Computed values

[WC] rutile-type NiF2: magnetic moment per atom = 0.00 μB/atom
[r2SCAN] PbSrZr2O6 (Cmmm) (remark: doubtful): conduction-band effective mass = 0.64 m0
[LDA] spinel LiCr2O4: magnetic moment per atom = 0.71 μB/atom
[PBE] BaPI (Cc), +2.4% (010) biaxial strain: longest I bond length in the first coordination shell = 2.635 angstrom, out-of-plane strain ε_⊥ for the (010) orientation = -2.639 %
[PET-OMat-S (machine-learned potential)] HfRuPtSi2 (I-4m2) (remark: without LO-TO splitting): ω_max(Γ) = 558 cm-1
[PBE] HgTe (F-43m) (remark: doubtful): polycrystalline longitudinal elastic wave velocity v_l = 2.628 km/s, transverse elastic wave velocity in the polycrystal = 1.310 km/s, Debye characteristic temperature from elastic data = 131.5 K; vs lab value: longitudinal speed of sound = 2.76 km/s (298 K), Debye temperature = 143 K (cubic)
[r2SCAN] ScInGa2S6 (P-3m1): cell volume per atom = 20.9 Å³ per atom
[BLYP] Rb2NaFeF6 elpasolite: cell volume per atom = 16.1 Å³ per atom; vs lab value: volume = 15.15 Å³/atom (293 K, diffraction)
[PBE+D3(BJ)] GaSe (Fm-3m): theoretical density = 6.090 g/cm^3, avg. NN distance r_NN = 2.727 angstrom, lattice parameter a = 5.453 angstrom, smallest separation between any gallium atom and another atom = 2.727 angstrom; vs lab value: GaSe (hexagonal, P63/mmc): density = 5.03 g/cm³
[PBE] PdCo3 (R-3m), -2.25% biaxial strain in the (0001) plane: out-of-plane strain ε_⊥ for the (0001) orientation = 1.515 %
[r2SCAN] BaSi (Cmcm), at 1 GPa (remark: doubtful): average band velocity magnitude at E_F = 3.276 10⁵ m/s
[LDA] NaHgB2C2 (P-3m1): electronic density of states near the Fermi level (within about 0.2 eV) = 0.265 states/eV per atom